When Zr2PCl2 [No. 166] (wavelength: 633, thickness: 10) is calculated with r2SCAN+rVV10, the yellowness b* is 1, the chroma C* is 5, the share of sunlight that a flat surface absorbs is 48 %, the transmittance of daylight through a film 10 nm thick is 47 %, the width of the hyperbolic range of photon energy is 1.37 eV and the contrast of the reflectance between polarisations at 633 nm is 8 points.
We ran r2SCAN+U on Rb2KFeF6 [Fm-3m] and found that its density is 3.61 g/cm³ and its energy above competing phases is -16 meV/atom.
We ran r²SCAN on CuCdSb [No. 216] and found that its share of sunlight that a flat surface absorbs is 43 %, its plasmonic quality −ε1/ε2 at 300 nm is 0.69, its reflectance at 300 nm is 57 % and its transmittance of daylight through a film 10 nm thick is 9 %.
When Nb6HgIn [No. 139] is calculated with r²SCAN, the volume is 19 Å³/atom.
We ran r²SCAN on Sr2PbWO6 [P21/c] and found that its volume is 15 Å³/atom.
We ran r2SCAN+rVV10 on P2TeO7 [No. 4] and found that its density is 3.73 g/cm³, its energy above competing phases is 11 meV/atom and its cohesive energy is 4.89 eV/atom.
When Ca2PI [No. 166] is calculated with r²SCAN, the density is 3.32 g/cm³, the energy above competing phases is -61 meV/atom and the cohesive energy is 3.84 eV/atom.
We ran r2SCAN+rVV10 on Ti3PtN [No. 127] and found that its volume is 13 Å³/atom.
When AgTaF6 [R-3] is calculated with r²SCAN, the volume is 13 Å³/atom. In the lab, AgTaF6 (P42/mcm) shows a volume of 14.98 Å³/atom (diffraction).
When MgAuGe [No. 216] is calculated with r²SCAN, the density is 8.22 g/cm³, the energy above competing phases is 50 meV/atom, the cohesive energy is 3.36 eV/atom and the states at Fermi level is 0.34 per eV per atom.
When LaZnIn2Al [No. 107] is calculated with r²SCAN, the volume is 23 Å³/atom.
We ran r2SCAN+rVV10 on K3Ba2Bi3 [No. 108] and found that its volume is 43 Å³/atom.
When Cs2UO4 [I4/mmm] is calculated with r²SCAN, the density is 6.50 g/cm³, the energy above competing phases is -107 meV/atom and the cohesive energy is 5.44 eV/atom. In the lab, it shows a density of 6.57 g/cm³ (ceramic, 298 K, theoretical density from X-ray lattice parameters, hot-pressed sample, powder XRD).
When LiPdH [No. 123] is calculated with r²SCAN, the calculated band gap is 0.0 eV.
We ran r2SCAN+rVV10 on selenium(IV) oxide (SeO2) [No. 19] and found that its density is 4.29 g/cm³, its energy above competing phases is 20 meV/atom and its cohesive energy is 3.53 eV/atom. When SeO2 (selenolite, P42/mbc) is measured, the density is 4.162 g/cm³.
We ran r2SCAN+rVV10 on SrZrN2 [No. 194] and found that its lowest optical vibration at Γ is 74 cm⁻¹, its highest vibration at Γ, with the longitudinal shift is 610 cm⁻¹ and its mean frequency of the polar vibrations is 136 cm⁻¹.
When CaZn2N2 [No. 164] is calculated with an optimally tuned hybrid (PBE-based, with a spin-orbit correction), the calculated excess of the least direct gap over the band gap, by the optimally tuned hybrid is 0.00 eV.
We ran an optimally tuned hybrid on Si12O23 [No. 5] and found that its calculated band gap is 8.3 eV.
When ThZnSi [P63/mmc] is calculated with phonons alone in PBEsol, at 300 K, the mean free path of electrons at 300 K is 22.0 nm.
When Na3AlP2 [No. 72] (temperature: 300) is calculated with Boltzmann equation in PET-MAD (on a structure that the potential relaxed and DFT didn't), the mean lattice thermal conductivity at 300 K by the Boltzmann equation in a learned potential is 1.50 W/(m K), the lattice thermal conductivity in its best direction at 300 K by the Boltzmann equation in a learned potential is 1.90 W/(m K), the lattice thermal conductivity in its worst direction at 300 K by the Boltzmann equation in a learned potential is 1.30 W/(m K), the ratio of the best direction's lattice thermal conductivity to the worst's at 300 K by the Boltzmann equation in a learned potential is 1.49, the mean lattice thermal conductivity with one isotope of each element at 300 K by the Boltzmann equation in a learned potential is 1.50 W/(m K) and the mean width of the phonons, as a share of their frequency, at 300 K by the Boltzmann equation in a learned potential is 4.8 %.
We ran GGA-PBEsol on CaInSn2 [No. 123] and found that its density is 6.39 g/cm³ and its states at Fermi level is 0.55 per eV per atom.
When BiBr3 [C2/m] is calculated with r2SCAN+D4, the energy of formation is -0.8 eV/atom. In the lab, BiBr3 (P21/c) shows a formation enthalpy of -276.1 kJ/mol (298 K).
We ran r²SCAN on V5CN4 [No. 187] and found that its density is 6.22 g/cm³, its cohesive energy is 6.13 eV/atom and its states at Fermi level is 0.316 per eV per atom.
When Ca6N [No. 164] is calculated with BEEF-vdW, the net moment is 0.0 μB/atom.